We ran PET-MAD-S 1.6 (machine-learned potential) on In4Ga2As3Sb3 (Amm2) (at 1.5 GPa) and found that its cell volume per atom is 24.1 Å^3/atom.

When AuGa3 (Amm2) (+1.5% biaxial strain in the (001) plane) is calculated with PET-OMat-S (machine-learned potential), the cell volume per atom is 19.1 Å^3/atom.

When K2TeOF4 (Cmcm) is calculated with CHGNet 0.3.0 (machine-learned potential), the cell volume per atom is 18.9 Å^3/atom. Experimentally, it has a volume of 17.95 Å³/atom (diffraction).

When CdGe2Br6 (P-3m1) is calculated with rev-vdW-DF2, the cell volume per atom is 29.4 Å^3/atom.